Simulation summary

1. AgAlS₂ in R3m: PET-MAD-S 1.6 (machine-learned potential) cell volume per atom 18.4 Å^3/atom; vs experiment: AgAlS2 (P3m1): volume 18.14 Å³/atom (diffraction)